| Formula | Symmetry | System | measured | Method | Ionization potential [eV] |
|---|---|---|---|---|---|
| wurtzite CdS (10-10) surface | No. 186 | 14.3 Å film | CdS (P63mc): ionisation energy = 7.26 eV (photoemission) | revPBE+D3(BJ) | 5.78 |
| B1 LuN (001) surface | - | 9.4 Å film | - | DFT-PBE | 3.22 |